Formula; Symmetry; Case; Functional; Remark; Result
Al4 Cu6 Se16 Zn7; P1; -; r²SCAN; -; "calculated density 5.13 g/cm3; E_compound − E_competing phases 26 meV/atom; cohesive energy Ec 3.40 eV per atom"
Ga2 Mg1 Te4; R-3m; -; r2SCAN+rVV10; -; "shear modulus of elasticity 17 GPa; modulus of elasticity in tension 42 GPa"
HfTaN2; P4/mmm; -; r²SCAN; -; "calculated density 14.52 g/cm3; E_compound − E_competing phases 221 meV/atom; cohesive energy Ec 7.39 eV per atom; electronic DOS g(EF) 0.38 per eV per atom"
Fe7 Ga3(1 1 -2) slab; C2/m; -; r²SCAN; -; work function Φ 4.7 eV
Be1 Cd1 S4 Si1(0 0 1) slab; I-4; -; r2SCAN+rVV10; -; surface energy σ 0.6 J m-2
Ba5(BO3)3Br; P63/m; -; r²SCAN; -; average volume per atom 18 Å3/atom
Bi5 O12 Ru2(1 1 -2) slab; C2/m; -; r²SCAN; -; surface energy σ 0.5 J m-2
Cu18 Ga8 Gd1 In9 O36; P-3m1; -; r²SCAN; -; "shear modulus of elasticity 44 GPa; modulus of elasticity in tension 120 GPa"
ordered Na0.75Li0.25DyPd6O8; Imm2; -; r²SCAN; -; "calculated density 8.27 g/cm3; E_compound − E_competing phases 1 meV/atom"
O9 Rb2 Ti4; P63/m; -; r²SCAN; -; "calculated density 3.52 g/cm3; cohesive energy Ec 6.11 eV per atom"
Al1 Ni5 Te2; I4/mmm; -; GGA-PBEsol; -; "calculated density 7.89 g/cm3; E_compound − E_competing phases 122 meV/atom; electronic DOS g(EF) 0.72 per eV per atom"
MgCd8TeS8; P-31m; (2-1-12) surface; r²SCAN; -; ionization potential 5.6 eV
TiW2C3; P63/mmc; -; r²SCAN; -; average volume per atom 10 Å3/atom
CsSc2Sb2; I4/mmm; -; r2SCAN+rVV10; the magnetic order is undecided; magnetic moment per atom 0.0 μB per atom
monoclinic VTe2(2 0 -1) slab; -; -; r2SCAN+rVV10; -; surface energy σ 0.2 J m-2
TaNi2Cu; I4/mmm; (112) surface; RPBE; -; "adsorption energy of atomic hydrogen at the GGA-RPBE level -0.68 eV; E_ads of OH (RPBE) -1.25 eV; DFT-RPBE adsorption energy of atomic hydrogen minus that of OH 0.57 eV"
ordered CsTe0.75Se0.25; Pbam; -; r2SCAN+rVV10; -; magnetic moment per atom 0.0 μB per atom
Ni2In3; P-3m1; (0001) surface, no spin; r²SCAN; -; surface energy σ 1.2 J m-2
Be2Si2SbAs3; P1; interstitial H; r2SCAN, against HSE06's band edges; -; "donor energy level below the bottom of the conduction band 0.81 eV; depth of the deepest CTL from the closest band edge 0.62 eV; acceptor ionisation energy (EA − EV) 0.62 eV; formation energy of H_i⁺ at the VBM 1.34 eV"
Ga7 O28 Sb1 Ti8; P1; -; HSE; -; magnetic moment per atom 0.0 μB per atom
Co1 Nb2 Si2; C2/m; -; r²SCAN; -; E_f -0.7 eV per atom
Mg1 O4 Si1 Zn1; Pnma; -; a hybrid's calculation of manganese's light (HSE06 ΔSCF on r2SCAN+U's structure, scaled to measurement); -; emission energy Eem of Mn²⁺ 1.95 eV
Cd1 Ga16 Y7; Amm2; -; r²SCAN; -; magnetic moment per atom 0.0 μB per atom
Ag1 Gd2 Rh1(1 0 3) slab; P4/mmm; -; r²SCAN; -; surface energy σ 1.0 J m-2